Simulation summary

1. Nb3VC2N2 in Cm, #8, uniaxial ε_[001] = +2%, ε⊥ = 0: GGA-PBEsol density of states N(E) averaged over approximately EF ± 0.2 eV 0.573 states/eV per atom, energy difference ΔE with respect to the unstrained lattice 6.532 meV per atom, stress along the uniaxial loading direction (positive for tension) 10.07 GPa
2. fersmite (calcium metaniobate), (001) biaxial strain, ε = +1.5%: LDA atomic volume 12.2 Å³/atom; vs observed: unstrained CaNb2O6 (Pbcn): volume = 12.41 Å³/atom (diffraction)
3. PbTiCl3I3, two-dimensional structure, strained +1.6% along both in-plane axes: PET-MAD-S 1.6 (machine-learned potential) energy difference ΔE with respect to the unstrained lattice 1.211 meV per atom, mean in-plane stress (σxx + σyy)/2 (negative in compression) 0.194 N/m
4. TiSn2S4Se2, two-dimensional structure: PW91 (remark: doubtful: it includes the strain energy of another functional's geometry) formation enthalpy -0.62 eV per atom
5. InGaAlP3 in P3m1, -1% biaxial strain in the (0001) plane: GGA-PBE atomic volume 22.4 Å³/atom
6. Sb2SeTe2 in R3m, #160, uniaxial [11-20] strain of -1%: PBE+D3(BJ) atomic volume 29.4 Å³/atom; vs observed: unstrained Sb2SeTe2 (R-3m): volume = 30.32 Å³/atom (302 K, diffraction)
7. AlBNP in P3m1, #156, same cell size and shape as AlBNAs: SevenNet-0 (machine-learned potential) stiffness matrix element C44 39.85 GPa, isotropic Poisson ratio (VRH) 0.297, longitudinal wave velocity of the polycrystalline aggregate 7.607 km/s, polycrystalline shear wave velocity 4.087 km/s, Debye temperature derived from elastic moduli 583.7 K
8. Bi2Sr2MgCu2O8 in I4/mmm, #139, at a pressure of 1.5 GPa: PBE+D3 calculated energy gap 0.00 eV
9. Mo2PtAg in Pmm2, #25, uniaxial [010] strain of -1.2%: vdW-DF-cx density of states N(E) averaged over approximately EF ± 0.2 eV 0.557 states/eV per atom
10. CaSc2Sn2 in P4mm, #99: PET-OMAD-S (machine-learned potential) stiffness matrix element C44 5.41 GPa
11. TaNb in Cmmm: WC density of states N(E) averaged over approximately EF ± 0.2 eV 1.388 states/eV per atom, Fermi velocity averaged over the Fermi surface 5.433 10⁵ m/s
12. NaAl2P in P6_222, #180: GGA-PBE formation enthalpy -0.08 eV per atom
13. TaNbW2S8 in P1, #1: PBE+D3(BJ) (remark: doubtful: it relaxed to a cell whose proportions differ from the given one's by over 8%) formation enthalpy -1.06 eV per atom
14. Si2GeSn in P3m1, #156, uniaxial [0001] strain of +0.5%: GFN1-xTB (tight binding) atomic volume 25.0 Å³/atom
15. MnFeSb in P4/nmm: GGA-PBEsol atomic volume 15.3 Å³/atom
16. Y2ScInN4 in R3m, -4.5% biaxial strain in the (0001) plane, other dimensions held: GGA-PBEsol (remark: doubtful) static dielectric constant ε0 45.6
17. Au in Fm-3m: r²SCAN atomic volume 17.6 Å³/atom; vs observed: volume = 16.88 Å³/atom (293 K, diffraction)
18. In2GaAlO6 in Cm, #8, (001) biaxial strain, ε = -2%: LAK CBM effective mass 0.27 m_0
19. TaSiCSn in P3m1, #156: r²SCAN density of states N(E) averaged over approximately EF ± 0.4 eV 0.624 states/eV per atom
20. gallium monosulfide, two-dimensional structure, strained +2.4% along both in-plane axes: GGA-PBE ionization energy 6.11 eV
21. Mg4HfSnO8 in P2/m: MACE-MPA-0+D3(BJ) (machine-learned potential) atomic volume 11.4 Å³/atom
22. FePt2Ni9 in P4/mmm, #123, (110) biaxial strain, ε = +3%: GGA-PBE total magnetic moment per atom 0.78 μB/atom
23. h-boron nitride in P6_3/mmc, #194: LDA atomic volume 8.8 Å³/atom; vs observed: volume = 9.04 Å³/atom (diffraction)
24. HfTi3O8 in P2, #3, (001) biaxial strain, ε = +2%: GFN1-xTB (tight binding) (remark: doubtful) CBM effective mass 4.50 m_0
25. In2SeS in P-6m2, #187: rev-vdW-DF2 formation enthalpy -0.54 eV per atom
26. Ba2ZrPbO6 in Fm-3m, #225: GGA-PBE calculated energy gap 2.43 eV
27. CrCuHgZn in P4mm, #99, at a pressure of 8 GPa: GGA-PBEsol atomic volume 14.0 Å³/atom
28. W3Ge2Si4 in Fmm2, #42, (010) biaxial strain, ε = -0.8%: GGA-PBE (remark: doubtful) density of states N(E) averaged over approximately EF ± 0.2 eV 0.110 states/eV per atom
29. tetragonal CaTiO3 in I4/mcm: GGA-PBEsol (remark: doubtful) hole eff. mass (directional harmonic avg.) 1.873 m_0
30. InHF2 in P4/mmm, #123: PET-MAD-S 1.6 (machine-learned potential) formation enthalpy -1.76 eV per atom
31. HfSnSe4 in P-3m1, #164: PBE+D3(BJ) unit-cell edge length a 3.775 Å, cell length c 12.19 Å, calculated density 6.771 g/cm^3, average nearest-neighbor distance ⟨dNN⟩ 2.697 Å
32. Cd3SeTe2 in Imm2, #44: GGA-PBE formation enthalpy -0.51 eV per atom